First-principles data

Zn$_{3}$As$_{2}$ (trizinc diarsenide) (P4$_{2}$/nmc, tetragonal) | SCAN | unit-cell edge length a: 8.288 Å | unit cell dimension c: 11.645 Å [experimental value: a = 8.316, c = 11.76 Å (Zn3P2 type)]
RbAuI$_{3}$ (C2/m, monoclinic) | PBE0 | heat of formation: -0.77 eV atom⁻¹
GdAgGe (P-62m) | r²SCAN0 | heat of formation: -0.70 eV atom⁻¹
H-phase Ti$_{2}$CS | r²SCAN+D4 | average volume per atom: 12.4 Å³ per atom [experimental value: volume = 12.49 Å³/atom (diffraction)]
CsCl-type caesium bromide (Pm$\bar{3}$m, cubic) | r²SCAN+D3 | ε$_{∞}$: 2.91 [experimental value: electronic permittivity = 2.78 (CsCl structure, 290 K)]
rutile manganous fluoride | revPBE+D3 (remark: D3 may have made this false) | C$_{33}$: 147 GPa | C$_{44}$: 25.8 GPa | C$_{66}$: 65.8 GPa [experimental value: C33 = 167.6 GPa (rutile, single crystal, resonance frequency), C44 = 31.85 GPa (rutile, single crystal, 300 K, ultrasonic velocity), C66 = 69.4 GPa (rutile, single crystal, resonance frequency)]
pyrope (Mg$_{3}$Al$_{2}$Si$_{3}$O$_{12}$) | DFT (r2SCAN) (remark: the highest of several) | zone-center LO phonon frequency: 1057 cm^-1
B1 lithium chloride | PBE0 | C$_{33}$: 56.4 GPa | C$_{44}$: 26.7 GPa | C$_{66}$: 26.7 GPa [experimental value: C44 = 24.6 GPa (NaCl structure, single crystal, 298 K, adiabatic, ultrasonic)]